First-principles data

According to LDA, InAgSeTe in I212121, #24 has a calculated bandgap energy of 0.0 eV.
According to HSE06, CuNa2KO2 in I4/mmm, #139 has a calculated bandgap energy of 3.3 eV.
According to HSE06, K4NaNBr2 in R-3m, #166 has a calculated bandgap energy of 0.0 eV.
At the HSE06 level, GaCd2AgSeS3 in Cm, #8 shows a calculated bandgap energy of 1.9 eV.
According to BLYP, B3N2P in Imm2, #44 (under biaxial strain of +3.6% in the (100) plane) has a calculated bandgap energy of 1.1 eV.
When Nb3Te (Pm-3n) is measured, the band gap is 0 eV (A15, a metal, no gap). At the HSE06 level, A15 Nb3Te shows a calculated bandgap energy of 0.0 eV.
At the HISS+SOC level, TaAlCa2O6 in Fm-3m, #225 shows a calculated bandgap energy of 5.9 eV.
As measured, unstrained BN (P-6m2) has an optical gap of 6.04 eV (deep-UV cryogenic micro-photoluminescence of the exciton). According to r2SCANh, boron nitride in P-6m2, #187 (-3% [1-100] uniaxial strain) has a calculated bandgap energy of 5.6 eV.
According to WC, Al2InN3 in P-3m1, #164 has a calculated bandgap energy of 2.4 eV.
According to TASK, Bi2CaS2O2 in Cm, #8 has a calculated bandgap energy of 2.0 eV.
At the MS1 level, W2Ti in P-3m1, #164 shows a calculated bandgap energy of 0.0 eV.
In experiments on LaVO4 (monoclinic monazite, P21/c) at ambient pressure, the band gap is 3.4 eV (powder, 300 K, diffuse reflectance). At the DD-RSH-CAM level, lanthanum orthovanadate in I41/a, #88 (under 1.5 GPa pressure) shows a calculated bandgap energy of 6.2 eV.
According to HSE06, TlLiGeF6 in P312, #149 has a calculated bandgap energy of 6.4 eV.
At the r2SCAN level, HgZn2SeTe2 in Imm2 (+1% uniaxial strain along [010], other dimensions held) shows a calculated bandgap energy of 0.6 eV.
At the HSE06 level, α-Cr2Ti ([001]–[110] shear strain: +1.12%) shows a calculated bandgap energy of 0.0 eV.
According to HSE06, Ga4SrSe7 in C2/c, #15 has a calculated bandgap energy of 1.8 eV.
According to PBEsol, Ga2Au2P2SbAs in P2, #3 has a calculated bandgap energy of 0.0 eV.
According to TASK, AgCuBaGeS3Se in P1, #1 has a calculated bandgap energy of 1.4 eV.
According to HSE06, Ga2AlN2P in Imm2 (+0.5% biaxial strain in the (100) plane) has a calculated bandgap energy of 1.0 eV.
At the HSE12 level, antiperovskite SnSr3O (+0.8% [001] uniaxial strain) shows a calculated bandgap energy of 0.4 eV.
At the ωB97X level, YScGaN3 in P3m1 shows a calculated bandgap energy of 6.4 eV.
Experiment gives unstrained Ti3Au (A15, Pm-3n) a band gap of 0 eV (a metal, no gap). At the TPSS level, Ti3Au in I4/mmm (on the lattice of Ti3Cu) shows a calculated bandgap energy of 0.0 eV.
At the r2SCAN+D3(BJ) level, AlAgGeS4 in I-4, #82 shows a calculated bandgap energy of 2.4 eV.
According to r2SCAN+rVV10, FeSc3O in Pm-3m, #221 (under biaxial strain of -0.5% in the (111) plane) has a calculated bandgap energy of 0.0 eV.